Calculated properties

ordered MgS0.25Se0.25Te0.5 [Aem2] by DFT (LDA) => electron effective mass 0.17 m_e
demicheleite-(I) (bismuth thioiodide) by r2SCAN+D4 => calculated band gap 2.16 eV; vs experimental value: band gap = 1.59 eV
La5Ni6In11 [Cmmm] by DFT-PBE => lattice parameter a 14.79 Å, b 14.81 Å, unit-cell edge length c 4.486 Å
LaPd2Ga3 [P6/mmm], (10-10) in-plane biaxial strain of +1.2% by CHGNet 0.3.0 (machine-learned potential) => V/N 18.9 A^3/atom; vs experimental value: unstrained LaPd2Ga3 (P6/mmm): volume = 18.29 Å³/atom (diffraction)